DFT results

| crystal | symmetry | system | experimental value | theory | result |
|---|---|---|---|---|---|
| AgZnAsO4 | I-4 | - | - | HSE | computed smallest direct gap 3.385 eV |
| ordered Mg0.75Cd0.25S | R-3m, no. 166 | at the lattice parameters of Mg3ZnS4 | - | HSE | computed smallest direct gap 3.412 eV |
| K2PbSnP2 | P3m1, no. 156 | - | - | HSE12s | computed smallest direct gap 1.056 eV |
| Rb2CAs2 | C2/m, no. 12 | - | - | DFT-LDA | computed smallest direct gap 1.454 eV |
| Cs3KLi2P2 | Pm, no. 6 | +2.25% [001]/[010] shear strain | - | HSE | computed smallest direct gap 1.646 eV |
| VNO | P2_1/c, no. 14 | at the lattice parameters of NbNO | - | DFT-LDA | computed smallest direct gap 0.635 eV |
| ZrGeO4 | I4_1/amd, no. 141 | +1% biaxial (001) strain at constant perpendicular cell length | - | DD-r²SCANH | computed smallest direct gap 7.293 eV |
| HfOS | P4/nmm, no. 129 | - | - | ωB97X | computed smallest direct gap 6.727 eV |
| Ga3AlPN3 | Pm, no. 6 | [100] axis strained uniaxially by -1.6% | - | r²SCAN | computed smallest direct gap 0.338 eV |
| SnHgSe2 | R3m, no. 160 | - | - | TPSS | computed smallest direct gap 0.454 eV |
| K2MgTe2 | Ibam | - | - | HSE | computed smallest direct gap 3.324 eV |
| InGaS3 | Cmc2_1, no. 36 | - | InGaS3 (P61): band gap = 2.73 eV (imaging spectroscopic ellipsometry) | HSE06+D3(BJ) | computed smallest direct gap 2.989 eV |
| Mg3Hg3S4Se2 | P3m1, no. 156 | at the lattice parameters of Cd3Hg3S4Se2 | - | HSE | computed smallest direct gap 0.800 eV |
| 3C-AlN | - | (001) biaxial strain, ε = +3% | AlN (F-43m): smallest direct gap = 5.93 eV (film, spectroscopic ellipsometry) | DSH | computed smallest direct gap 5.775 eV |
| ScN | P-6m2, no. 187 | - | ScN (rock-salt, Fm-3m): smallest direct gap = 2.1 eV | r²SCAN | computed smallest direct gap 0.175 eV |
| Mg2TaN3 | C2/c, no. 15 | - | - | HSE | computed smallest direct gap 3.437 eV; harmonic mean of the directional hole effective masses 0.590 m0 |